Calculated properties

MS2 run on Al (aluminium), (001) surface, thickness t = 8.0 Å finished: work function φ = 4.28 eV [experimental value: work function 4.41 eV (fcc, (001) face)]
r2SCAN+SOC run on TiReSi, (10-10)-cut slab, approximately 8 Å thick, indexed in the ordered unit cell, with Co on the outermost Re sites finished: work function φ = 4.23 eV
DFT-PBE run on CuO (copper(II) oxide) in P4_2/mmc, (101) surface, thickness t = 7.7 Å finished: work function φ = 5.39 eV [experimental value: CuO (C2/c): work function 5.34 eV (photoemission)]
DFT-PBEsol run on TiHfCN in R3m, (11-20) surface, 7.8 Å film finished: work function φ = 3.37 eV
DFT-PBEsol run on AlSb in I-4m2, (100) surface, 10.9 Å film finished: work function φ = 4.32 eV [experimental value: AlSb (zincblende, F-43m): work function 4.86 eV]
DFT (LDA) run on rock-salt TiN in Fm-3m, (110) surface, 7.4 Å film finished: work function φ = 3.41 eV [experimental value: TiN (Fm-3m): work function 3.74 eV]
WC run on C2Si (11-20) surface in P3m1, thickness t = 7.3 Å finished: work function φ = 4.82 eV
rVV10 run on VNi3Te8 in C2/m, 2D form, number of layers: 2 finished: work function φ = 4.79 eV
DFT-PBEsol run on CaCoNiAs2 (100) surface in I-4m2, thickness t = 6.0 Å finished: work function φ = 4.04 eV
DFT-PBEsol run on Ta3Nb2 (001) surface in C2/m, thickness t = 10.3 Å finished: work function φ = 3.36 eV
DFT-PBE run on graphite (carbon) in P6_3/mmc, 2D form, 1L (remark: doubtful) finished: work function φ = 4.24 eV [experimental value: C (P63/mmc): work function 4.8 eV (film, 7 layers, Kelvin probe force microscopy in ultra-high vacuum)]
revPBE run on GaP (gallium(III) phosphide), (0001)-cut slab, with a thickness of about 13 Å finished: work function φ = 4.29 eV
DFT-PBEsol run on epsilon-Cu3Sn (100) surface in Pmmn, thickness t = 6.4 Å finished: work function φ = 4.69 eV
DFT-PBEsol run on Sc2Ni2In in P4/mbm, (100) surface, 10.6 Å film finished: work function φ = 3.35 eV
DFT (LDA) run on NiAl6 (11-20) surface in R-3m, thickness t = 7.0 Å finished: work function φ = 4.17 eV
DFT-PBEsol run on HfTa2C3 (10-10) surface in P-3m1, thickness t = 5.5 Å finished: work function φ = 4.58 eV
optB88-vdW run on VMoN2 (11-20) surface in P-6m2, thickness t = 5.6 Å finished: work function φ = 4.34 eV
DFT-PBE run on Fe4Co (0001) surface in R-3m, thickness t = 8.2 Å finished: work function φ = 3.84 eV
DFT-PBE run on oP10-iron tetraboride (001) surface, thickness t = 9.0 Å (remark: doubtful) finished: work function φ = 5.38 eV
DFT-PBEsol run on HfTiN2 in C2/m, (010) surface, 9.3 Å film finished: work function φ = 3.05 eV
DFT-PBE run on MnNiP (010) surface in Pnma, thickness t = 3.4 Å finished: work function φ = 4.45 eV
DFT-PBEsol run on CoNi3Si2 (010) surface in P2_1/m, thickness t = 3.7 Å finished: work function φ = 4.80 eV
DFT-PBE run on Pd2PtCo3O6 in C2/m, (100) surface, 14.7 Å film finished: work function φ = 4.64 eV
DFT-PBEsol run on anti-rutile dititanium nitride (001) surface, thickness t = 7.6 Å finished: work function φ = 2.64 eV
DFT-PBE run on Ag2NiSn (100) surface in P4/nmm, thickness t = 4.2 Å finished: work function φ = 4.29 eV
revPBE run on Ti2HgSn (110) surface in Pmmm, thickness t = 9.7 Å finished: work function φ = 4.08 eV
DFT (LDA) run on NaTiWO4 in P3m1, 2D form, number of layers: 2 (remark: doubtful) finished: work function φ = 6.93 eV
DFT-PBE run on MoSi2 (moly disilicide), (100)-cut slab, with a thickness of about 8 Å finished: work function φ = 4.77 eV
PBE+D3(BJ) run on Si2CGe (11-20) surface in R3m, thickness t = 5.1 Å finished: work function φ = 4.85 eV
DFT-PBE run on B1 hafnium monocarbide (001) surface, thickness t = 11.5 Å finished: work function φ = 4.28 eV [experimental value: HfC (Fm-3m): work function 3.47 eV (298 K)]
PBE+D3(BJ) run on TiSSe in P3m1, 2D form, 1L (remark: doubtful) finished: work function φ = 5.46 eV
DFT-PBE run on NiCuAl in P3m1, (11-20) surface, 5.3 Å film finished: work function φ = 4.09 eV